DFT results

Crystal; Space group; System; Functional; Remark; Calculated band gap Eg [eV]; measured
Sn2Pb3S4Se; No. 107; (100) slab, film 8.3 angstroms in thickness; HISS; -; 1.44; -
Pt2Ta; No. 139; -; rev-vdW-DF2; -; 0.00; -
PdMg3; -; thin film exposing the (11-20) face, film thickness ~12 Å; HSE; -; 0.00; -
Y3Si; -; thin film exposing the (010) face, film thickness ~14 Å; HSE; -; 0.00; -
W2NbGe2Si4; No. 107; (110) slab, film 9.2 angstroms in thickness; r²SCAN+SOC; -; 0.00; -
Ni3Ti3Ge2Si; No. 189; -; HSE12s; -; 0.00; -
Ir2YP2; No. 129; -; r²SCAN; -; 0.00; -
Ta4NbMo5; P4/mmm; -; HSE; -; 0.00; -
AlIn4As2Sb3; No. 44; -; HSE; -; 0.46; -
ZnCd3S3Te; No. 156; (11-20) slab, film 10.3 angstroms in thickness; HSE; -; 2.06; -
barium zirconate; No. 167; -; HSE; -; 4.74; BaZrO3 (cubic perovskite, Pm-3m): band gap = 4.76 eV (UV-visible transmittance)
YbHBr; No. 129; -; HSE; doubtful: two programs disagree under PBEsol; 2.89; -
MoWSSe3; No. 11; -; HSE06+D3; -; 1.49; -
LaSbO4; C2/c; (001) surface, 8.2 Å film; optB88-vdW; -; 2.12; -
Ag2FeLa5; No. 55; (010) slab, film 18.3 angstroms in thickness; GGA-PBEsol; -; 0.00; -
Al2SeSCl2; No. 6; -; HSE06+D3; -; 4.71; -